Computed values

1. FeSi-type RuSi in P213: rev-vdW-DF2 calculated largest gap near E<sub>F</sub> 0.237 eV, calculated HOMO-LUMO gap 0.237 eV [observed: band gap = 0.31 eV (activated resistivity)]
2. monoclinic rubidium fluorosulfite in P2<sub>1</sub>/m: LDA calculated largest gap near E<sub>F</sub> 3.883 eV, calculated HOMO-LUMO gap 3.883 eV
3. monoclinic CoC<sub>2</sub>N<sub>2</sub>S<sub>2</sub> in C2/m, neutral Co vacancy (V<sub>Co</sub>), 28 atoms/cell: r²SCAN+rVV10 calculated largest gap near E<sub>F</sub> 0.323 eV, calculated HOMO-LUMO gap 0.000 eV [observed: undoped CoC2N2S2 (C2/m): band gap = 3.2 eV (powder, diffuse reflectance)]
4. triclinic ordered ZnGa<sub>0.5</sub>Al<sub>1.5</sub>O<sub>4</sub> in P1: HSE06@PBE calculated largest gap near E<sub>F</sub> 4.286 eV, calculated HOMO-LUMO gap 4.286 eV
5. Ga6Se3Te2S, neutral Te-on-Se antisite (site 1 of 2) in a sheet, 36-atom cell: PBE0@PBE calculated largest gap near E<sub>F</sub> 3.556 eV, calculated HOMO-LUMO gap 3.556 eV
6. α-CdSO4 in Pmn21: r²SCAN calculated largest gap near E<sub>F</sub> 4.061 eV, calculated HOMO-LUMO gap 4.061 eV
7. MgZn4S5 in R3m: PBE+D3(BJ) calculated largest gap near E<sub>F</sub> 2.280 eV, calculated HOMO-LUMO gap 2.280 eV
8. orthorhombic La<sub>4</sub>Se<sub>3</sub>O<sub>4</sub> in Amm2, neutral La vacancy (V<sub>La</sub>) (site 2 of 3), 33 atoms/cell: optB86b-vdW calculated largest gap near E<sub>F</sub> 0.516 eV, calculated HOMO-LUMO gap 0.000 eV [observed: undoped La4Se3O4 (Amm2): band gap = 1.89 eV (diffuse reflectance)]
9. cubic titanium dioxide in Fd-3m, neutral O vacancy (V<sub>O</sub>), 24 atoms/cell: r²SCAN+rVV10 calculated largest gap near E<sub>F</sub> 2.774 eV, calculated HOMO-LUMO gap 1.000 eV [observed: undoped TiO2 (anatase, I41/amd): band gap = 3.26 eV]
10. monoclinic YGaSc<sub>4</sub>N<sub>6</sub> in P2/m, neutral Sc vacancy (V<sub>Sc</sub>) (site 2 of 2), 24 atoms/cell: GGA-PBEsol calculated largest gap near E<sub>F</sub> 0.841 eV, calculated HOMO-LUMO gap 0.000 eV
11. trigonal BeCdZn<sub>2</sub>S<sub>4</sub> in P3m1, neutral Zn-on-Cd antisite defect (Zn<sub>Cd</sub>), 32 atoms/cell: HSE calculated largest gap near E<sub>F</sub> 3.175 eV, calculated HOMO-LUMO gap 3.175 eV
12. cristobalite-type boron phosphate: HSEsol calculated largest gap near E<sub>F</sub> 9.149 eV, calculated HOMO-LUMO gap 9.149 eV